First-principles data

Q: What does HSE06 give for Ag4 In4 S3 Se5 (P1)?
A: The volume is 26.9 Å³ per atom.

Q: What does WC give for intermetallic Mo2Mn2VCo (C2/m)?
A: The volume is 12.3 Å³ per atom.

Task: estimate the r2SCAN result for BaCuCrTe3 (P21/m).
Answer: volume 28.8 Å³ per atom

In experiments on NiB (Cmcm), the volume is 8.02 Å³/atom (diffraction).
Q: What does r2SCAN give for CrB-type nickel monoboride?
A: The volume is 7.9 Å³ per atom.

Q: What does PBEsol give for MoRh4 (I4/mmm)?
A: The volume is 13.8 Å³ per atom.

Q: What does PBEsol give for Ba1 Ge1 Li2 O4 (I-42m)?
A: The volume is 12.8 Å³ per atom.

Task: estimate the r²SCAN+D3(BJ) result for intermetallic ScHfAu4 (P4/mmm).
Answer: volume 18.0 Å³ per atom

Q: What does HSE06 give for Sc2Mn3Cd4 (Fmmm)?
A: The volume is 20.7 Å³ per atom.